Simulation summary

We ran r²SCAN on indium aluminum gallium antimonide (In₄AlGaSb₆) [P3m1] (superlattice with 1/1 periodicity) and found that its theoretical VBM–CBM gap is 0.0 eV. When lead magnesium selenide (PbMgSe₂) [P6₃mc] is calculated with MS2, the theoretical VBM–CBM gap is 1.4 eV. When a two-dimensional crystal of Sb₂Te₃ (2L, θ = 180°, Te atop Sb) is calculated with PBE+D3(BJ), the theoretical VBM–CBM gap is 0.4 eV. We ran r²SCAN on YAgMg intermetallic [P6₃/mmc] and found that its theoretical VBM–CBM gap is 0.0 eV. Measurements on WMoS4 (alloy, P63/mmc) find a band gap of 1.4 eV (photoluminescence at ambient conditions). When tungsten molybdenum sulfide (WMoS₄) [P6̄m2] is calculated with GW (G₀W₀@PBE), the theoretical VBM–CBM gap is 1.4 eV. When Al₂SbBi [P4̄m2] is calculated with GW (G₀W₀@PBEsol) (remark: doubtful: the k-mesh, or the interpolation on it, may be too coarse), the theoretical VBM–CBM gap is 1.1 eV. When NaAgAuAs [Amm2] (1 + 1 superlattice) is calculated with GGA-PBEsol, the theoretical VBM–CBM gap is 0.0 eV. We ran HSE03 on a two-dimensional crystal of SnSSe (2L, θ = 180°, S atop Se) and found that its theoretical VBM–CBM gap is 1.1 eV. When yttrium tantalum niobium oxide (Y₂TaNbO₈) [P1] (superlattice with 2/2 periodicity) is calculated with PBE0@PBE, the theoretical VBM–CBM gap is 5.5 eV. We ran DFT-LDA on a two-dimensional crystal of MoSSe (bilayer, one layer rotated by 180°, S at the hollow site) and found that its theoretical VBM–CBM gap is 0.9 eV. When Mo₂S₂TeSe [P3m1] (superlattice with 1/1 periodicity) is calculated with GW (G₀W₀@PBE), the theoretical VBM–CBM gap is 0.8 eV. Experimentally, Ga0.5In0.5Sb (alloy, F-43m) has a band gap of 0.34 eV. When CuAu-ordered GaInSb₂ is calculated with LAK, the theoretical VBM–CBM gap is 0.0 eV. When ZnCdSeTe [P4̄m2] (superlattice with 4/4 periodicity) is calculated with mBJ, the theoretical VBM–CBM gap is 1.8 eV. When bismuth scandium aluminum oxide (Bi₂ScAlO₆) [R3m] (superlattice with 1/1 periodicity) is calculated with GGA-PBEsol, the theoretical VBM–CBM gap is 2.5 eV. Experimentally, GaAs (F-43m) has a band gap of 1.4 eV (zincblende). When cubic GaAs is calculated with B3LYP, the theoretical VBM–CBM gap is 1.1 eV. When a two-dimensional crystal of tin sulfide (SnS₂) (2L, θ = 0°, S aligned over a deeper S atom) is calculated with HSEsol, the theoretical VBM–CBM gap is 2.3 eV.